Simulation summary

According to r²SCAN+SOC, YRh₄CuGa₂ [#123] has a computed band gap of 0.00 eV. According to PET-OMat-S (machine-learned potential), ScHfMo₄ [#216] (under 10 GPa pressure) has a lowest optical phonon frequency at Γ (imaginary shown as negative) of 142.9 cm^-1. At the r2SCAN level, YScGa₂N₄ [#99] (in the unit cell of YScIn₂N₄) shows a lowest optical phonon frequency at Γ (imaginary shown as negative) of -271.8 cm^-1. According to LDA, NaAlSe₂ [#15] (+1.6% biaxial strain parallel to (001), zero out-of-plane strain) has a computed band gap of 2.29 eV. According to LDA, Sn₃Ge₂Si₇ [#8] has a DOS near EF (about ±0.4 eV) of 0.112 states/eV per atom. At the PBEsol level, HfZrMoRh [P4mm] shows an elastic-constant Debye temperature TD of 289.7 K. According to TPSS, CsKSb₂STe₂Se [#1] (remark: doubtful: it includes the strain energy of another functional's geometry) has an enthalpy of formation of -0.64 eV/atom. At the PBEsol level, Y₂InC [#166] shows an elastic constant C33 of 130.5 GPa, an elastic constant C44 of 27.38 GPa, a Drude ħω_p (rms average over x, y and z) of 3.228 eV, an unscreened plasma energy in the basal plane of 3.593 eV, a Drude plasma energy ħω_p along the c axis of 2.333 eV and a mean ρ0 × λ over crystal directions of 19.72 10⁻¹⁶ Ω m². According to LDA, LaAuAl₃ [#107] has a DOS near EF (about ±0.2 eV) of 0.261 states/eV per atom. At the MGGAC level, MgCdIn₄O₈ [#216] shows a me* of 0.25 m_e. At the LDA level, LiCuGa₂Se₄ [#82] shows a reciprocal of the direction-averaged inverse hole effective mass of 0.327 m_e. At the PBEsol level, CsRb₂InBr₃Cl [#6] shows a highest zone-center phonon frequency of the computed cell of 134.4 cm^-1 and an E_mix (ref. CsRb₂InBr₄ and CsRb₂InCl₄, both P2/m) of 5.103 meV/atom. According to r2SCAN, LaBi₂O₄Br [#123] (under uniaxial strain of -1.6% in the [100] direction) has an E_strained − E_unstrained of 1.759 meV/atom and a σ_uniaxial (tensile > 0) of -1.885 GPa. According to Stillinger-Weber (force field), Cd₂Zn₂SeTe₃ [#156] has a G_Hill of 21.84 GPa, a polycrystalline Young's modulus (Hill) of 57.25 GPa, an elastic constant C11 of 79.83 GPa, an elastic constant C12 of 37.10 GPa, an elastic constant C13 of 33.38 GPa and an elastic constant C33 of 86.39 GPa. According to SevenNet-0 (machine-learned potential), Ca₂AlTaO₆ [#225] has a polycrystalline longitudinal elastic wave velocity vl of 7.449 km s⁻¹, an aggregate shear-wave velocity VS of 4.184 km s⁻¹ and an elastic-constant Debye temperature TD of 612.4 K. At the PET-OMat-S (machine-learned potential) level, CaTiPt2Sn [I-4m2] shows an enthalpy of formation of -0.79 eV/atom. At the PBEsol level, magnesium orthosilicate [#164] (+2.4% axial strain along [11̄00] at fixed cross-section) (remark: without LO-TO splitting) shows a top zone-centre optical mode of 946 cm^-1. When unstrained Mg2SiO4 (Fd-3m) is measured, the highest zone-centre phonon is 834 cm⁻¹ (Raman). According to LDA, In₂BNAs₂ [#156] has a DOS near EF (about ±0.2 eV) of 0.133 states/eV per atom. According to SevenNet-l3i5 (machine-learned potential), Cs2S2O5 [P1] has a G_Hill of 4.37 GPa, a polycrystalline Young's modulus (Hill) of 11.65 GPa, a highest zone-center phonon frequency of the computed cell of 1072 cm^-1, a Poisson's ratio νH in the Hill approximation of 0.332, a polycrystalline longitudinal elastic wave velocity vl of 2.403 km s⁻¹ and an aggregate shear-wave velocity VS of 1.205 km s⁻¹. According to PBEsol, In₃Al₂P₄As [#160] has an elastic constant C13 of 39.83 GPa, an elastic constant C33 of 135.9 GPa, an elastic constant C44 of 30.99 GPa, a Poisson's ratio νH in the Hill approximation of 0.286, a Vickers hardness (empirical model) of 5.360 GPa and a polycrystalline longitudinal elastic wave velocity vl of 5.339 km s⁻¹. According to SevenNet-l3i5 (machine-learned potential), Sn₃Si₅GeC₃ [#8] has an enthalpy of formation of 0.39 eV/atom. According to BEEF-vdW, BaPdH2 [R-3m] has a lowest optical phonon frequency at Γ (imaginary shown as negative) of 61.92 cm^-1. According to PBEsol, ZnSnBi₂ [#122] has an elastic constant C33 of 55.51 GPa, an elastic constant C44 of 20.62 GPa, a Poisson's ratio νH in the Hill approximation of 0.326, a polycrystalline longitudinal elastic wave velocity vl of 2.885 km s⁻¹, an aggregate shear-wave velocity VS of 1.466 km s⁻¹ and an elastic-constant Debye temperature TD of 150.8 K. According to SevenNet-0 (machine-learned potential), KBaGaO₃ [#12] has an atomic volume of 20.2 Å³/atom. At the r2SCAN level, Zn₃MoO₆ [#146] (+2% biaxial strain parallel to (0001), zero out-of-plane strain) shows a computed direct band gap of 2.185 eV. According to PBEsol, LaSc₂AlN₄ [#160] (remark: without LO-TO splitting) has a top zone-centre optical mode of 617 cm^-1. At the MS-PBEl level, HfTiAg [#129] shows an enthalpy of formation of -0.09 eV/atom. According to OFR2, Hf₂Ti₂CN₃ [#47] has an enthalpy of formation of -1.78 eV/atom. According to SG4, cooperite (platinum monosulfide) has an atomic volume of 18.2 Å³/atom. In the lab, it shows a volume of 18.36 Å³/atom (diffraction). At the PBEsol level, In₅N₄As [#119] shows a bulk modulus of 111 GPa. According to PET-OMat-S (machine-learned potential), CaCuGe [#129] (remark: without LO-TO splitting) has a top zone-centre optical mode of 209 cm^-1. At the WC level, geikielite (magnesium metatitanate) [#148] shows a computed band gap of 3.56 eV. As measured, MgTiO3 (R-3) has a band gap of 3.7 eV (geikielite).